crystal	symmetry	system	method	result	measured
Cu2ScGaO4	P-3m1, #164	-	DFT (LDA)	hole conductivity effective mass (directional harmonic mean) 0.983 mₑ	-
thortveitite-type Y2Si2O7	-	-	DFT-PBEsol	hole conductivity effective mass (directional harmonic mean) 2.489 mₑ	-
Fe2Ga	Cmmm, #65	-	DFT-PBEsol	average DOS within approximately ±0.4 eV of the Fermi level 0.858 states/eV per atom; maximum site-projected spin moment 1.972 Bohr magnetons	-
CsBaI3	Pnma	-2.25% uniaxial strain along [001]	DFT-r2SCAN	hole conductivity effective mass (directional harmonic mean) 1.129 mₑ; strain energy 0.625 meV/atom; σ_uniaxial (tensile > 0) -0.157 GPa	-
GaAlO3	R3c, #161	uniaxial [0001] strain of -3%	DFT-PBEsol	calculated band gap 3.93 eV	GaAlO3 (alloy, R-3c): band gap = 6.45 eV (film, XPS energy-loss onset)
ordered In0.5Ga0.5As0.5Sb0.5	R3m, #160	-	PET-OMat-S (machine-learned potential)	ΔEf -0.20 eV/atom	-
RuWO5	P4/mmm	-	DFT-HSE06	maximum site-projected spin moment 0.577 Bohr magnetons	-
ordered MgIn0.5Al1.5O4	Cm, #8	-	rSCAN	calculated band gap 3.69 eV	-
ScMg2Se3F	P-6m2, #187	(0001) in-plane biaxial strain of -1.5%	DFT-HSE06	calculated minimum direct energy gap 2.462 eV	-
Cd4S2SeTe	R3m	-2% biaxial strain in the (0001) plane	DFT-PBEsol	mean atomic volume 27.2 Å^3/atom	-
Sr2CuO2Br2	I4/mmm	+2.25% uniaxial strain along [001]	PBE+D3(BJ)	average DOS within approximately ±0.2 eV of the Fermi level 0.125 states/eV per atom; strain energy 0.289 meV/atom	-
Mg5Sn2O7	C2/m, #12	with the lattice vectors of Mg5Zn2O7	DFT-PBEsol	average nearest-neighbour interatomic distance 1.944 Å; ⟨dNN⟩ (Sn site, 6-fold coordination) 2.275 Å	-